DFT results

r2SCAN run on Tb(SO₄)F·H₂O in P2₁/c, #14 (remark: without LO-TO splitting) finished: top optical phonon = 3689 cm-1
r2SCAN+rVV10 run on SnNbF₇ in P2₁/m, #11 (remark: has imaginary modes; without LO-TO splitting) finished: top optical phonon = 656 cm-1
r2SCAN run on Sr₂Ga₂S₅ in Pbca, #61 (remark: without LO-TO splitting) finished: top optical phonon = 399 cm-1
r2SCAN run on BaRuTeO₆ in P312, #149 (remark: without LO-TO splitting) finished: top optical phonon = 670 cm-1
r2SCAN run on CaO2 in I4/mmm (remark: has imaginary modes; without LO-TO splitting) finished: top optical phonon = 922 cm-1
r2SCAN+rVV10 run on Al₂GeTe₄ in I4̄, #82 (remark: without LO-TO splitting) finished: top optical phonon = 316 cm-1
r2SCAN run on BaAg2Ge2 in I4/mmm (remark: without LO-TO splitting) finished: top optical phonon = 193 cm-1
r2SCAN run on ZnTiSb₂O₆ in P1, #1 (remark: without LO-TO splitting) finished: top optical phonon = 757 cm-1
r2SCAN+U run on MgTiO(BO3) in P21/c (remark: without LO-TO splitting) finished: top optical phonon = 1424 cm-1
r2SCAN+rVV10 run on C₈HCsN₄O₂ in P1̄, #2 (remark: without LO-TO splitting) finished: top optical phonon = 3173 cm-1
r2SCAN run on LiCdBO3 in P-6 (remark: without LO-TO splitting) finished: top optical phonon = 1325 cm-1
r2SCAN run on Cs₂HgF₄ in I4/mmm, #139 (remark: without LO-TO splitting) finished: top optical phonon = 341 cm-1
r2SCAN+rVV10 run on C₁₂H₁₆AgBF₄N₄O₂ in P4̄, #81 (remark: without LO-TO splitting) finished: top optical phonon = 3100 cm-1
r2SCAN+U run on CaW₂O₆ in C2/m, #12 (remark: without LO-TO splitting) finished: top optical phonon = 764 cm-1
r2SCAN run on LuAsO₄ in I4₁/amd, #141 (remark: without LO-TO splitting) finished: top optical phonon = 895 cm-1; vs measured: highest zone-centre phonon 905 cm⁻¹ (polarised Raman)
r2SCAN+rVV10 run on Rb₂Hg₃Se₄ in Ibam, #72 (remark: without LO-TO splitting) finished: top optical phonon = 242 cm-1
r2SCAN+rVV10 run on Rb₂C₆O₄Br₂·2H₂O in P2₁/c, #14 (remark: without LO-TO splitting) finished: top optical phonon = 3644 cm-1
r2SCAN run on HoWO₄Cl in C2/m, #12 (remark: without LO-TO splitting) finished: top optical phonon = 1004 cm-1
r2SCAN run on low-temperature Li₃AsO₄ (remark: without LO-TO splitting) finished: top optical phonon = 826 cm-1; vs measured: highest zone-centre phonon 870 cm⁻¹ (powder, infrared absorption)
r2SCAN+rVV10 run on (ClO2)BF4 in Cc (remark: without LO-TO splitting) finished: top optical phonon = 1337 cm-1
r2SCAN+U run on ZnCo3O7 in R-3 (remark: without LO-TO splitting) finished: top optical phonon = 704 cm-1
r2SCAN+rVV10 run on AgGa₂AsSe₂ in I4̄m2, #119 (remark: without LO-TO splitting) finished: top optical phonon = 275 cm-1
r2SCAN run on AgTaTeO6 in P-31c (remark: without LO-TO splitting) finished: top optical phonon = 732 cm-1
r2SCAN run on Sr₄Bi₆O₁₉ in I23, #197 (remark: without LO-TO splitting) finished: top optical phonon = 657 cm-1
r2SCAN run on Ba₂Cu₂US₅ in C2/m, #12 (remark: without LO-TO splitting) finished: top optical phonon = 337 cm-1
r2SCAN+rVV10 run on TlUH₂Br₈ in P1̄, #2 (remark: has imaginary modes; without LO-TO splitting) finished: top optical phonon = 2303 cm-1
r2SCAN run on Na2CrO4 in Cmcm (remark: without LO-TO splitting) finished: top optical phonon = 980 cm-1
r2SCAN+rVV10 run on RbPrTe4 in P4/nbm (remark: without LO-TO splitting) finished: top optical phonon = 181 cm-1
r2SCAN run on Ag₂ZnScF₇ in Imm2, #44 (remark: has imaginary modes; without LO-TO splitting) finished: top optical phonon = 552 cm-1
r2SCAN run on LiH2AsO4 in Pna21 (remark: without LO-TO splitting) finished: top optical phonon = 2854 cm-1
r2SCAN run on Pd20Te7 in R-3 (remark: without LO-TO splitting) finished: top optical phonon = 184 cm-1
r2SCAN+U run on Co₁₀Ge₃O₁₆ in R3̄m, #166 (remark: without LO-TO splitting) finished: top optical phonon = 739 cm-1